PtZn3 [I4/mmm] was studied in LDA, where its calculated E_g equals 0.0 eV.
Within r2SCAN, 6H-carborundum is found to have a V/N of 10 Å³ per atom. In the lab, SiC (P63mc) shows a volume of 10.36 Å³/atom (6-layer polytype, diffraction).
zinc-blende CdS [F-43m] was studied in PBEsol on HSE06 bands+SOC, where its 300 K electron mobility averaged over x, y and z equals 415.4 cm²/(V s), its μ_e along the stress axis at 300 K equals 415.4 cm²/(V s), its electron mobility μ_e at 300 K averaged over directions normal to the stress axis equals 415.4 cm²/(V s), its orientation-averaged mobility of holes at 300 K equals 29.71 cm²/(V s), its 300 K mobility of holes in the loading direction equals 29.71 cm²/(V s) and its μ_p (⊥ stress, avg., 300 K) equals 29.71 cm²/(V s). Measurements on it find an electron mobility of 20 cm²/(V s) (sphalerite). Measurements on CdS (hexagonal, P63mc) find a hole mobility of 50 cm²/(V s) (300 K, highest reported).
CuGeInSeTe3 [P1] was studied in LDA (remark: doubtful), where its CBM effective mass equals 0.33 mₑ.
Al3Mo4Ti [I4/mmm] was studied in HSE06, where its ΔH_f equals -0.1 eV per atom.
Within TASK, O6Sc2SnZn [R3] is found to have a CBM effective mass of 0.54 mₑ.
Within HISS, N2SeZr2 [P6_3/mmc] (external pressure of 12 GPa) is found to have a calculated E_g of 1.6 eV.
Se7Si2Y2 [C2/m] was studied in r2SCAN, where its CBM effective mass equals 0.32 mₑ.
Within PBEsol, Ti2GaN [R-3m] (remark: without LO-TO splitting) is found to have a highest optical phonon frequency at Γ of 615 cm-1.
Y2SSe2 [Immm] was studied in MS2 (remark: doubtful: it includes the strain energy of another functional's geometry), where its ΔH_f equals -2.1 eV per atom.
O6Se2Sn [P2_1/c] was studied in r2SCAN, where its minimum optical phonon frequency ω_min at the Γ point (imaginary modes negative) equals 28.75 cm-1.
CoCuP [F-43m] was studied in PBEsol (remark: without LO-TO splitting), where its highest optical phonon frequency at Γ equals 364 cm-1.
ordered HfGeSe0.75S0.25 [I4mm] was studied in PET-OMat-S (machine-learned potential), where its v_t (polycrystal) equals 2.732 km s⁻¹ and its Debye characteristic temperature from elastic data equals 340.0 K.
AgIn2PSe2 [I-4m2] (-1% isotropic strain within the (001) plane) was studied in r2SCAN, where its E(ε) − E(0) equals 1.030 meV/atom and its direction-averaged in-plane stress σ_ip (positive for tension) equals -0.611 GPa.
Ba4Br5P [Immm] was studied in HSE06, where its calculated E_g equals 2.3 eV.
Within PBEsol, MgS3Zn2 [I-4m2] (external pressure of 2 GPa) (remark: without LO-TO splitting) is found to have a highest optical phonon frequency at Γ of 399 cm-1.